First-principles data

According to PET-OMat-S (machine-learned potential), full-Heusler HfNi2Sn (Fm-3m, cubic) has a volume of 15 Å^3/atom. When it is measured, the volume is 15.19 Å³/atom (diffraction).

According to SCAN+rVV10, RhPt3 (Fmmm, orthorhombic) has a volume of 14 Å^3/atom.

At the DFT (r2SCAN) level, BaRuP (P4/nmm, tetragonal) shows a volume of 27 Å^3/atom.

According to mBEEF, Zn2Ta3NbN8 (R-3m) has a volume of 12 Å^3/atom.